Calculated properties

MoGe2 (space group P6222, No. 180) by r²SCAN => pressure coefficient of the highest zone-center phonon frequency 2.13 cm⁻¹ per GPa, Gruneisen parameter of the highest-frequency Gamma-point phonon 1.48, pressure coefficient of the highest-frequency Raman mode 2.13 cm⁻¹ per GPa, lowest Grüneisen coefficient of Brillouin-zone-centre vibrations with frequencies exceeding 50 cm⁻¹ 1.11, bulk modulus under hydrostatic pressure 175 GPa, highest zone-centre vibrational wavenumber excluding the longitudinal-optical (LO) shift 252 cm⁻¹
Sr2AgCoN2 (space group Pmmm, No. 47) by r²SCAN => ρ 5.60 g/cm³, E_compound − E_competing phases 102 meV atom⁻¹, atomisation energy per atom 3.93 eV per atom
Cu2BeGeSe4 (space group I-42m, No. 121) by HSE06 => E_form -0.48 eV per atom
Sc2Hf3N4 (space group C2/m, No. 12) by linear response in r²SCAN => electron-phonon coupling constant λ 0.50
ordered Sc0.25Al0.75N (space group Pmn21, No. 31), pH: 7 by a Pourbaix diagram (r²SCAN, with tabulated energies of ions and oxides) => energy above the Pourbaix hull at pH = 7 and E = 1.23 V 3.12 eV per atom, atomic fraction lost to dissolution or gas evolution at pH 7 and 1.23 V (excluding O and H) 50 %, volume of O-bearing solid corrosion products normalized to the volume of material consumed (pH 7, 1.23 V) 1.9
Hf2Ag (space group I4/mmm, No. 139), (001) surface by r²SCAN => work function Φ 4.18 eV
TiIrBe2 (space group Fm-3m, No. 225) by r²SCAN => E_form -0.60 eV per atom
Cd2Ge2AsP3 (space group C2) by r²SCAN => shear modulus 37 GPa, E 94 GPa